{"compound": "calcium zinc oxysulfide", "space_group": "P6_3mc", "system": "-1.5% uniaxial strain parallel to [11-20]", "method": "r²SCAN", "static relative permittivity": 10.1}
{"compound": "InAl2NAs2", "space_group": "P3m1", "method": "r²SCAN", "average volume per atom [Å3/atom]": 20.1}
{"compound": "KIrTe2", "space_group": "P-3m1", "method": "SevenNet-0 (machine-learned potential)", "E_form [eV per atom]": -0.55}
{"compound": "TaIrAu", "space_group": "Imm2", "method": "r²SCAN", "lattice constant a [Å]": 2.951, "unit-cell edge length b [Å]": 3.821, "c-axis length [Å]": 8.625, "theoretical density [g/cm^3]": 19.47, "mean nearest-neighbour (NN) spacing [Å]": 2.762}
{"compound": "Ba3Ti2O7", "space_group": "I4/mmm", "method": "vdW-DF-C09", "electron effective mass m* [mₑ]": 0.61}
{"compound": "MgYGaSn", "space_group": "Pmmm", "method": "WC", "density of states within about 0.2 eV of the Fermi energy [states/eV per atom]": 0.417, "mean Fermi speed [10⁵ m/s]": 6.770}
{"compound": "MgTaCu2", "space_group": "Pmmm", "method": "GGA-PBEsol", "E_form [eV per atom]": 0.04}
{"compound": "YMn2Cu", "space_group": "R3m", "system": "in the YMn2Zn lattice", "method": "MACE-MPA-0 (machine-learned potential)", "lowest optical phonon frequency at Γ (imaginary shown as negative) [cm^-1]": 96.92}
{"compound": "BaRhCoAs2", "space_group": "I-4m2", "method": "HSE", "average volume per atom [Å3/atom]": 20.0}
{"compound": "As5P3", "space_group": "P3m1", "system": "+3% uniaxial strain along [11-20]", "method": "HISS+SOC", "density of states within about 0.2 eV of the Fermi energy [states/eV per atom]": 0.057}
{"compound": "Cu2Sb-type MnAlGe", "space_group": "P4/nmm", "system": "+1% uniaxial strain along [001]", "lab value": "unstrained MnAlGe (Cu2Sb type, P4/nmm): ordered moment 1.7 μB (for Mn, M(I) site)", "method": "vdW-DF-cx", "density of states within about 0.2 eV of the Fermi energy [states/eV per atom]": 0.444, "spin polarization ratio near the Fermi energy [%]": 3.01, "largest local spin magnetic moment μ_spin [μ_B]": 2.197}
{"compound": "Ga2AlN3", "space_group": "Imm2", "system": "-1% biaxial strain in the (001) plane", "method": "PET-OMAD-S (machine-learned potential)", "E(ε) − E(0) [meV atom⁻¹]": 1.826, "⟨σ∥⟩ (tension positive) [GPa]": -2.673}
{"compound": "SnGeC2", "space_group": "Cmmm", "method": "GGA-PBEsol", "maximum zone-centre phonon frequency ω_max of the modelled cell [cm^-1]": 763.6, "E_mix (ref. GeC and SnC, both P42/mnm) [meV atom⁻¹]": 35.58}
{"compound": "La6As2SbP3", "space_group": "C2/m", "method": "MACE-MPA-0 (machine-learned potential)", "average volume per atom [Å3/atom]": 29.5}
{"compound": "RuCo2Ag", "space_group": "P3m1", "system": "P = 6 GPa", "method": "GGA-PBEsol", "net spin moment [μ_B/atom]": 0.71}
{"compound": "Ba2SbBr", "space_group": "P4/mmm", "method": "AM05", "lowest optical phonon frequency at Γ (imaginary shown as negative) [cm^-1]": 28.60}
{"compound": "SrZnOTe", "space_group": "P6_3mc", "method": "evGW0@r²SCAN", "theoretical lowest direct bandgap [eV]": 3.356}
{"compound": "Sc4SbS4", "space_group": "I4/m", "method": "r²SCAN", "electrical resistivity at 300 K [uOhm cm]": 46.4}
{"compound": "HfTa2TiN2", "space_group": "Pm", "method": "vdW-DF-cx", "remark": "doubtful: it includes the strain energy of another functional's geometry", "E_form [eV per atom]": -1.26}
{"compound": "vacancy-ordered double perovskite rubidium hexachlorostannate", "space_group": "Fm-3m", "lab value": "volume 28.94 Å³/atom (diffraction)", "method": "r²SCAN", "average volume per atom [Å3/atom]": 29.3}
{"compound": "NbNi2", "space_group": "Cmcm", "method": "DFT-LDA", "density of states within about 0.2 eV of the Fermi energy [states/eV per atom]": 0.745}
{"compound": "Na2YBiTe4", "space_group": "P2/m", "system": "(100) plane strained biaxially by -1%", "method": "DSH", "theoretical band gap Eg [eV]": 2.12}
{"compound": "Ti2Co3Al", "space_group": "P4/mmm", "method": "r²SCAN", "compression modulus [GPa]": 170}
{"compound": "In2Au4SbBi", "space_group": "Fmmm", "method": "r²SCAN", "remark": "without LO-TO splitting", "top zone-centre optical mode [cm^-1]": 126}
{"compound": "HfIrRhIn", "space_group": "I-4m2", "method": "r²SCAN", "remark": "doubtful", "ωp (basal plane) [eV]": 1.870}
{"compound": "MoNiCu2", "space_group": "P4mm", "method": "HSE", "remark": "doubtful: the average over energy may be far from the value at the Fermi level itself, and can even change the other way", "density of states within about 0.2 eV of the Fermi energy [states/eV per atom]": 0.491}
{"compound": "Pb4S2SeTe", "space_group": "Cm", "method": "DFT-LDA", "theoretical lowest direct bandgap [eV]": 0.293}
{"compound": "Cs2AgTaSe4", "space_group": "Fddd", "method": "r²SCAN", "average volume per atom [Å3/atom]": 36.3}
{"compound": "ZnY3N", "space_group": "Pm-3m", "method": "PET-MAD-S 1.6 (machine-learned potential)", "remark": "without LO-TO splitting", "top zone-centre optical mode [cm^-1]": 382}
{"compound": "NaBaSeF", "space_group": "P4/nmm", "method": "N12", "compression modulus [GPa]": 38}
{"compound": "α-germanium monotelluride", "system": "-0.5% uniaxial strain parallel to [1-100]", "lab value": "unstrained GeTe (rhombohedral, R3m): highest zone-centre phonon 123 cm⁻¹ (A1 mode, Raman)", "method": "DFT-LDA", "remark": "without LO-TO splitting", "top zone-centre optical mode [cm^-1]": 137}
{"compound": "Sn5Te", "space_group": "C2/m", "method": "GGA-PBEsol", "average volume per atom [Å3/atom]": 26.5}